With r2SCAN+D3(BJ), we obtain for ZrTiSn2Se8 (P3m1) a lattice constant a of 3.755 Å and a lattice constant c of 24.63 Å.
Calculations on ordered W$_{0.25}$Mo$_{0.75}$Se$_{1.25}$Te$_{0.75}$ (Pm, no. 6) with r2SCAN+D3(BJ) yield a lattice constant a of 5.861 Å, a lattice constant b of 3.388 Å and a lattice constant c of 13.46 Å.
With DFT-r2SCAN, we obtain for La$_{6}$P$_{5}$S (C2/m, no. 12) a lattice constant a of 7.399 Å, a lattice constant b of 12.81 Å and a lattice constant c of 7.399 Å.
With DFT-r2SCAN, we obtain for a Zn-on-Cr substitution (Zn$_\text{Cr}$) in NaCaCrH$_{6}$ (F$\bar{4}$3m, no. 216) (substituted fraction x = 1/4) a lattice constant a of 7.196 Å, a mean distance from the doped site to its 6 nearest neighbours of 1.734 Å and a change in volume per atom of -1.517 %.
With DFT-r2SCAN, we obtain for ordered In$_{0.2}$Al$_{0.8}$P$_{0.8}$As$_{0.2}$ (R3m, no. 160) a lattice constant a of 3.960 Å and a lattice constant c of 48.57 Å.
Calculations on a N-on-Sb substitution (N$_\text{Sb}$) in indium(III) antimonide (InSb) (substituted fraction x = 1/16) with DFT-r2SCAN (remark: doubtful: the k-mesh, or the interpolation on it, may be too coarse) yield a lattice constant a of 6.453 Å and a change in volume per atom of -4.593 %.
With DFT-HSE06, we obtain for an As-on-Se substitution (As$_\text{Se}$) in Bi$_{2}$S$_{2}$Se (Immm, no. 71) (20% As doping) (remark: doubtful: the cells may differ in a second way, such as a distortion that only some of them made, so their differences needn't come from the stated change) a lattice constant a of 4.173 Å, a lattice constant b of 5.601 Å, a lattice constant c of 13.07 Å, a mean distance from the doped site to its 4 nearest neighbours of 2.980 Å and a change in volume per atom of 2.029 %.
Calculations on KV$_{5}$S$_{8}$ (C2/m, no. 12) with DFT-r2SCAN yield a lattice constant a of 17.95 Å, a lattice constant b of 3.469 Å and a lattice constant c of 8.545 Å.
Calculations on a Sr-on-Ti substitution (Sr$_\text{Ti}$) in half-Heusler TiPtGe (F$\bar{4}$3m, no. 216) (substituted fraction x = 1/8) with DFT-r2SCAN yield a lattice constant a of 6.033 Å, a mean distance from the doped site to its 4 nearest neighbours of 2.790 Å and a change in volume per atom of 4.410 %.
With DFT-r2SCAN, we obtain for InGaAl2N4 (C2/m) a lattice constant a of 10.01 Å, a lattice constant b of 2.998 Å, a lattice constant c of 5.232 Å, a density of 6.325 g/cm³, a mean distance to the nearest neighbour of 2.055 Å and a β of the conventional cell of 99.91 °.
With DFT-r2SCAN, we obtain for Sc5Si6 (P2/m) a lattice constant a of 3.701 Å, a lattice constant b of 3.942 Å and a lattice constant c of 13.52 Å.
Calculations on Hf substituting for W in WO3 (P-421m) (1 in 8) with DFT-r2SCAN yield a lattice constant a of 7.664 Å, a lattice constant c of 3.905 Å, a mean distance from the doped site to its 6 nearest neighbours of 2.035 Å and a change in volume per atom of 2.274 %.
Calculations on SrPt$_{4}$As$_{6}$ (C2/c, no. 15) with DFT-r2SCAN yield a lattice constant a of 8.640 Å, a lattice constant b of 8.372 Å and a lattice constant c of 12.04 Å. As measured, it has a = 8.582 Å (X-ray diffraction, on the paper's own axes).
With DFT-PBEsol, we obtain for a Sb-on-Fe substitution (Sb$_\text{Fe}$) in Heusler FeCo$_{2}$Ga (substituted fraction x = 1/8) a lattice constant a of 5.684 Å, a mean distance from the doped site to its 8 nearest neighbours of 2.504 Å and a change in volume per atom of 2.561 %.
Calculations on Al substituting for As in Pd5CuAs (P4/mmm) (1 in 4) with DFT-r2SCAN yield a lattice constant a of 3.961 Å, a lattice constant c of 6.763 Å, a mean distance from the doped site to its 8 nearest neighbours of 2.478 Å and a change in volume per atom of -0.254 %.
With DFT-PBEsol, we obtain for Ti$_{5}$NbZn$_{6}$ (Immm, no. 71) a lattice constant a of 3.956 Å, a lattice constant b of 7.632 Å, a lattice constant c of 11.87 Å, a density of 6.714 g/cm³, a mean distance to the nearest neighbour of 2.735 Å and a shortest distance between two atoms of 2.723 Å.
Calculations on Ti substituting for Hf in Hf2TaPt9 (P4/mmm) (1 in 4) with DFT-r2SCAN yield a lattice constant a of 3.980 Å, a lattice constant c of 11.96 Å, a mean distance from the doped site to its 12 nearest neighbours of 2.814 Å and a change in volume per atom of -0.935 %.
With DFT-PBEsol, we obtain for CuIn$_{4}$ (P4/nbm, no. 125) a lattice constant a of 6.251 Å, a lattice constant c of 5.769 Å, a density of 7.702 g/cm³, a mean distance to the nearest neighbour of 2.732 Å and a shortest distance between two atoms of 2.732 Å.
Calculations on Zr$_{2}$FePd$_{9}$ (P4/mmm, no. 123) with DFT-r2SCAN yield a lattice constant a of 3.966 Å and a lattice constant c of 11.82 Å.
With DFT-r2SCAN, we obtain for Lu substituting for Y (next to 1 Sc, 8 Y and 4 Zn) in Y2ScZn (P4mm) (1 in 16) a lattice constant a of 3.462 Å, a lattice constant c of 8.633 Å, a mean distance from the doped site to its 13 nearest neighbours of 3.399 Å and a change in volume per atom of -0.478 %.
Calculations on an O-on-F substitution (O$_\text{F}$) (next to 1 Mg and 2 Mn) in MgMnF$_{4}$ (P2$_{1}$/c, no. 14) (substituted fraction x = 1/24) with DFT-HSE06 yield a lattice constant a of 5.724 Å, a lattice constant b of 4.769 Å, a lattice constant c of 5.674 Å, a mean distance from the doped site to its 3 nearest neighbours of 1.930 Å and a change in volume per atom of -1.250 %.
Calculations on Ge substituting for As in LaAsP (P21/c) (12.5% Ge) with DFT-r2SCAN yield a lattice constant a of 4.160 Å, a lattice constant b of 6.822 Å, a lattice constant c of 10.64 Å, a mean distance from the doped site to its 2 nearest neighbours of 2.459 Å and a change in volume per atom of -0.353 %.
With DFT-r2SCAN, we obtain for TiGeO4 (P21/c) a lattice constant a of 5.383 Å, a lattice constant b of 4.493 Å, a lattice constant c of 5.357 Å, a density of 5.154 g/cm³, a mean distance to the nearest neighbour of 1.898 Å and a β of the conventional cell of 113.4 °.
Calculations on Ga substituting for Si in tetragonal SiS2 (I-42d) (1 in 8) with DFT-r2SCAN yield a lattice constant a of 5.489 Å, a lattice constant c of 8.914 Å, a mean distance from the doped site to its 4 nearest neighbours of 2.276 Å and a change in volume per atom of 0.125 %.
Calculations on CsRbMgSn (Amm2, no. 38) with DFT-r2SCAN yield a lattice constant a of 6.795 Å, a lattice constant b of 11.86 Å and a lattice constant c of 9.111 Å.
Calculations on In$_{2}$Al$_{5}$Sb$_{7}$ (I$\bar{4}$m2, no. 119) with DFT-r2SCAN yield a lattice constant a of 4.439 Å and a lattice constant c of 44.03 Å.
With DFT-PBEsol, we obtain for a Zn-on-In substitution (Zn$_\text{In}$) in silver indium diselenide (AgInSe$_{2}$) (R$\bar{3}$m, no. 166) (14.3% Zn doping) a lattice constant a of 3.915 Å, a lattice constant c of 19.26 Å, a mean distance from the doped site to its 6 nearest neighbours of 2.681 Å and a change in volume per atom of -1.706 %.
With DFT-PBEsol, we obtain for PrAlGe (I4$_{1}$md, no. 109) a lattice constant a of 4.188 Å, a density of 6.160 g/cm³, a mean distance to the nearest neighbour of 2.693 Å and a shortest distance between two atoms of 2.441 Å. As measured, it has a = 4.253, c = 14.641 Å (diffraction).
With r2SCAN+D3(BJ), we obtain for a Hg-on-Au substitution (Hg$_\text{Au}$) (next to 2 Br) in Au$_{4}$FBr$_{3}$ (Cmm2, no. 35) (substituted fraction x = 1/16) a lattice constant a of 5.820 Å, a lattice constant b of 5.982 Å, a lattice constant c of 11.41 Å, a mean distance from the doped site to its 2 nearest neighbours of 2.881 Å and a change in volume per atom of 1.296 %.
With DFT-r2SCAN, we obtain for Sc3As2Te (I4/mmm) a lattice constant a of 3.985 Å and a lattice constant c of 16.80 Å.
With DFT-r2SCAN, we obtain for Pt$_{2}$PdCu$_{3}$ (P4/mmm, no. 123) a lattice constant a of 2.752 Å and a lattice constant c of 10.62 Å.
With DFT-r2SCAN, we obtain for Ga8PAs7 (I-42m) a lattice constant a of 5.644 Å and a lattice constant c of 22.52 Å.